DFT results

rev-vdW-DF2 gives Ti₃S₅Te [P31m] (constrained to the Hf₃S₅Te lattice) a bulk modulus of 12 GPa. DFT (LDA) predicts that Co₅Ge [Cmmm] has a formation energy of -0.09 eV per atom. r²SCAN+D4 predicts that delafossite LaCuO2 [R-3m] (remark: doubtful) has a hole mass (harmonic mean over directions) of 2.020 m_e. DFT-PBEsol predicts that LiBGeO₄ [I-4] (+1% (110) biaxial strain) has a volume of 10.2 Å³ per atom. Experimentally, unstrained LiBGeO4 (I-4) has a volume of 9.99 Å³/atom (diffraction). DFT-PBEsol gives Sn₄GeTe₅ [R-3m] a theoretical band gap of 0.00 eV. DFT-PBEsol predicts that AgPd₂Ge [P4/mmm] (constrained to the Pd₂AgSn lattice) has a mean distance to the nearest neighbour of 2.809 Å and a mean distance from the Ge site to its 12 nearest neighbours of 2.854 Å. SevenNet-l3i5 (machine-learned potential) predicts that VHfAl₂N₄ [R3m] has an elastic constant C44 of 116.0 GPa, a Poisson's ratio (Hill average) of 0.352, a longitudinal speed of sound in a polycrystal of 7.691 km/s, a transverse speed of sound in a polycrystal of 3.671 km/s and an elastic Debye temperature of 579.2 K. HSE06+D3(BJ) gives C₁₈H₁₂N₂O₂ [C2] (under 6 GPa pressure) a theoretical band gap of 3.46 eV.